First-principles data

Calculations on NiPt (space group P6_3/mmc, hexagonal) with r²SCAN yield a largest atomic moment of 0.95 μB, a magnetisation of 0.50 T, a size of the spin polarisation at Fermi level of 78 % and a lead of parallel spins over the best other order of 23 meV per magnetic atom. In the lab, Ni0.5Pt0.5 (alloy, Fm-3m) shows an ordered moment of 0.28 μB (for Ni, magnetic diffuse neutron scattering). In the lab, NiPt (disordered, Fm-3m) shows a saturation moment per atom of 0.25 μB (disordered, vibrating sample magnetometer).
With r²SCAN, we obtain for CoLi2N (space group P-3m1, trigonal) a largest atomic moment of 1.47 μB, a magnetisation of 0.00 T and a lead of parallel spins over the best other order of -233.6 meV per magnetic atom.
With r²SCAN, we obtain for Co13Ge3 (space group Pm-3m) a largest atomic moment of 2.15 μB, a magnetisation of 1.40 T, a size of the spin polarisation at Fermi level of 49 % and a lead of parallel spins over the best other order of 43 meV per magnetic atom.
With r2SCAN+U, we obtain for AsGeNi2O7Tl (space group R-3, rhombohedral) a largest atomic moment of 1.72 μB, a magnetisation of 0.00 T and a lead of parallel spins over the best other order of -3 meV per magnetic atom.